First-principles data

## orthorhombic tridymite (silicon(IV) oxide) (C222₁), ε_biax = -1% in the (001) plane
DFT-HSE06 results
unit cell dimension a: 4.980 Å
lattice constant b: 8.769 Å
lattice parameter c: 8.355 Å
density ρ: 2.188 g/cc
average nearest-neighbor distance: 1.605 Å
shortest center-to-vertex distance in the O coordination polyhedron: 1.601 Å
expt.: SiO2 (C2221): a = 5.034, b = 8.755, c = 8.212 Å (diffraction, on the paper's own axes); unstrained SiO2 (α-tridymite, C2221): density = 2.26 g/cm³ (natural mineral)

## monoclinic In₂Al₂PAs₃ (C2/m), ε_biax = +2.4% in the (001) plane
CHGNet 0.3.0 (machine-learned potential) results
remark: without LO-TO splitting
highest phonon wavenumber at q = 0 (without LO–TO splitting): 278 cm^-1

## hexagonal molybdenum(IV) telluride (MoTe₂) (P6₃mc)
r2SCAN+rVV10 results
direction-averaged lattice contribution to the thermal conductivity at 300 K: 17.07 W/mK
κph(300 K) perpendicular to the c axis: 25.11 W/mK
mean κ_lat of the monoisotopic crystal at T = 300 K: 18.26 W/mK
expt.: MoTe2 (P63/mmc): thermal conductivity = 19 W/(m K) (single crystal, in the basal plane, 300 K, beam-offset TDTR)

## hexagonal GaHf₂N (P6₃/mmc), +1.5% uniaxial deformation along [1-100], cell otherwise fixed
HISS results
calculated band gap: 0.0 eV

## NbPtMo2S8 (P-6m2)
rVV10 results
bulk modulus B0: 52 GPa

## GeAlGaO4 (Cc)
WC results
calculated band gap: 3.8 eV

## triclinic HfTeSe₂S₂ (P-1)
rVV10 results
remark: without LO-TO splitting
highest phonon wavenumber at q = 0 (without LO–TO splitting): 283 cm^-1

## Ru2PtPd (P4/mmm)
RPA@PBEsol results
remark: doubtful: it includes the strain energy of another functional's geometry
formation enthalpy: 0.2 eV/atom

## tetragonal GaInSb₂ (P-4m2)
PET-OMat-S (machine-learned potential) results
formation enthalpy: -0.1 eV/atom

## Sr2Co6Al3Ga (P-6m2)
vdW-DF results
remark: doubtful: it includes the strain energy of another functional's geometry
formation enthalpy: -0.2 eV/atom

## Be2Zn4S2TeSe3 (C2)
MN12-SX results
calculated band gap: 2.7 eV

## Cu2InAlS4 (I-42m), -3% uniaxial strain along [001]
DFT-r2SCAN results
average volume per atom: 20 A^3/atom